{"formula": "filled skutterudite PrFe4P12", "xc": "r2SCAN", "lattice parameter a [Å]": 7.798, "lab value": "a = 7.812 Å (single crystal, 300 K, synchrotron X-ray azimuthal scan)"}
{"formula": "CsLu7Se11", "sg": "Cmce", "xc": "vdW-DF-cx", "lattice parameter a [Å]": 15.765, "b lattice parameter [Å]": 13.767, "c-axis lattice parameter [Å]": 19.396, "lab value": "a = 15.849, b = 13.858, c = 19.509 Å (293 K, diffraction, on the paper's own axes)"}
{"formula": "spinel CdCr2O4", "sg": "Fd-3m", "xc": "rVV10", "lattice parameter a [Å]": 8.704, "lab value": "a = 8.584 Å (spinel)"}
{"formula": "jalpaite (Ag3CuS2)", "xc": "optB86b-vdW", "lattice parameter a [Å]": 8.276, "c-axis lattice parameter [Å]": 12.429, "lab value": "a = 8.633, c = 11.743 Å (jalpaite)"}
{"formula": "O3 Pb2", "sg": "P21/c", "xc": "r2SCANh", "lattice parameter a [Å]": 7.585, "b lattice parameter [Å]": 5.647, "c-axis lattice parameter [Å]": 7.855, "beta [degrees]": 113.03}
{"formula": "Bi2 O5 Sr2", "sg": "Pnma", "xc": "r2SCAN+rVV10", "lattice parameter a [Å]": 14.194, "b lattice parameter [Å]": 6.168, "c-axis lattice parameter [Å]": 7.621, "lab value": "a = 14.307 Å (powder XRD, on the paper's own axes)"}
{"formula": "CaC2-type LuC2", "sg": "I4/mmm", "xc": "PBEsol", "lattice parameter a [Å]": 3.519, "c-axis lattice parameter [Å]": 6.001, "lab value": "a = 3.563, c = 5.964 Å (CaC2 type, 297 K, neutron diffraction)"}
{"formula": "Ga1 Te2 Tl1", "sg": "I4/mcm", "xc": "r2SCAN", "lattice parameter a [Å]": 8.592, "c-axis lattice parameter [Å]": 6.888, "lab value": "a = 8.429 Å"}